Simulation summary

| formula | symmetry | theory | cell volume per atom [Å^3/atom] | expt. |
|---|---|---|---|---|
| As₄BaCu₈ | I4/m | DFT-PBE | 16.9 | volume 16.69 Å³/atom (diffraction) |
| AsCaPt | I4₁md | DFT-r2SCAN | 21.2 | - |
| CsH₃Sn | R3m | DFT-r2SCAN | 22.9 | - |
| BiLaLu₂O₆ | Pmn2₁ | DFT-PBE | 14.9 | - |
| Ba2InOsO6 | Fm-3m | DFT-r2SCAN | 14.0 | - |
| AgF₅NiRb₂ | P4/mmm | r2SCAN+U | 16.4 | - |
| C₂NbSc | P6₃/mmc | DFT-r2SCAN | 11.8 | - |
| NbSeTe | Pmma | r2SCAN+D4 | 24.8 | - |
| 12R-CrCs₂F₆Na | - | DFT-r2SCAN | 16.9 | volume 16.88 Å³/atom (diffraction) |
| SrFe2Se4 | I422 | DFT-r2SCAN | 26.1 | - |
| BaMoO₆Se | P3m1 | r2SCAN+U | 15.8 | - |
| GeSb₂Ti₅ | I4/mcm | DFT-r2SCAN | 17.5 | - |
| Fe2V2O7 | C2/m | DFT-r2SCAN | 11.9 | - |
| NiSc₆Si₃ | P6₃/m | DFT-r2SCAN | 19.8 | - |
| FeGeK₂Te₄ | C2 | DFT-r2SCAN | 36.6 | - |
| Tl2SiTe3 | P-1 | r2SCAN+rVV10 | 33.9 | - |
| perovskite CdO₃V | - | DFT-r2SCAN | 10.6 | - |
| EuTa2Os4Si2 | I4/mmm | DFT-r2SCAN | 17.0 | - |
| CoF₆Ni | P2₁/c | r2SCAN+U | 11.2 | - |
| β-BaF₆Zr | - | r2SCAN+rVV10 | 14.6 | volume 15.02 Å³/atom (293 K, diffraction) |
| AuBaP | I4₁md | DFT-PBE | 25.9 | - |
| RbCa2H5 | I4/mcm | DFT-r2SCAN | 16.9 | - |
| Cr₃LuSe₆ | C2/m | r2SCAN+rVV10 | 22.0 | - |
| Cu₂O₃Tl₂ | C2/m | DFT-r2SCAN | 17.5 | - |
| Na₂Pd₄Pt₃S₈ | Immm | r2SCAN+rVV10 | 18.3 | - |
| CrGeF7 | Imma | r2SCAN+U+rVV10 | 12.7 | - |
| RbMgMnSb2 | Cmme | DFT-r2SCAN | 31.7 | - |
| H₂Mn₃NaO₆ | C2/m | DFT-r2SCAN | 9.6 | - |
| Li2SrTiO4 | I-4 | r2SCANh | 13.5 | - |
| icosahedral boron arsenide (AsB₆) | - | r2SCAN+rVV10 | 9.2 | - |
| C₆Cd₂N₆Os | R3̄ | DFT-r2SCAN | 18.6 | - |
| C₃U₂W | P3̄m1 | DFT-r2SCAN | 13.1 | - |